First-principles data

We ran r²SCAN on RbLiSe in P4/nmm and found that its V/N is 26.5 Å³ per atom.

We ran DD-PBE0+SOC on AcHgO6I in P312 (+3% biaxial strain in the (0001) plane) and found that its computed smallest valence-to-conduction band gap at the same k-point is 3.693 eV.

We ran PET-OMat-S (machine-learned potential) on Al4P3As in Amm2 (-1.5% biaxial strain in the (010) plane) and found that its average lattice thermal conductivity at room temperature is 48.63 W/m-K and its directionally averaged lattice thermal conductivity at room temperature without isotope scattering is 48.63 W/m-K.

We ran r²SCAN on Be4CdTe5 in I-4m2 (uniaxial strain ∥ [001]: -1.6%) and found that its computed band gap is 2.11 eV.

We ran r2SCAN+rVV10 on LaRhP in I4_1md (uniaxial strain ∥ [110]: -0.8%) and found that its computed band gap is 0.00 eV. Experiment gives unstrained LaRhP (I41md) a band gap of 0 eV (a metal, no gap).

When Gd2ScInO in P4/mmm is calculated with GGA-PBEsol (remark: not the ground state; doubtful), the density of states within about 0.2 eV of the Fermi energy is 0.879 states/eV per atom.

When zinc silicate in I-42m is calculated with LDA, the V/N is 11.6 Å³ per atom. Experiment gives Zn2SiO4 (R-3) a volume of 12.52 Å³/atom (diffraction).

When ordered Hf0.2Ti0.8S2 in C2/m is calculated with rVV10, the lowest optical-branch frequency at the BZ center (negative for an imaginary mode) is -98.63 1/cm.

When Zr3AuN in Pm-3m is calculated with r²SCAN, the density is 9.159 g/cm³, the average nearest-neighbour interatomic distance is 2.407 Å, the lattice parameter a is 4.446 Å and the average of the 2 shortest interatomic distances from the Zr site is 2.223 Å.

When NiAgBi2 in P-3m1 is calculated with GGA-PBEsol, the density of states within about 0.4 eV of the Fermi energy is 0.423 states/eV per atom and the max. Γ phonon freq. (computed cell) is 177.6 1/cm.

When ScYN2 in P-3m1 is calculated with AK13, the directionally averaged hole effective mass (harmonic mean) is 0.459 m_0.

When monoclinic barium carbonate is calculated with GGA-PBEsol, the V/N is 15.4 Å³ per atom. In the lab, BaCO3 (Pnma) shows a volume of 15.19 Å³/atom (diffraction).

We ran GGA-PBEsol on magnesium fluorosilicate in Fm-3m and found that its Voigt–Reuss–Hill shear modulus is 49.68 GPa, its E_VRH is 126.2 GPa, its stiffness matrix element C11 is 220.3 GPa, its stiffness matrix element C12 is 27.38 GPa and its stiffness matrix element C44 is 30.78 GPa.

When ordered In0.5Al0.5P in P-4m2 ((001) plane strained biaxially by +3%, remaining dimensions unchanged) is calculated with r²SCAN, the average nearest-neighbour interatomic distance is 2.475 Å, the smallest first-neighbour distance of indium is 2.584 Å and the largest In–ligand distance in the first coordination shell is 2.584 Å.

We ran r2SCAN+rVV10 on Hf3V2In in Cmmm and found that its net magnetic moment μ is 0.82 μB per atom.

We ran HSE on Nb5Pt in Cmmm and found that its ΔHf is -0.30 eV atom⁻¹.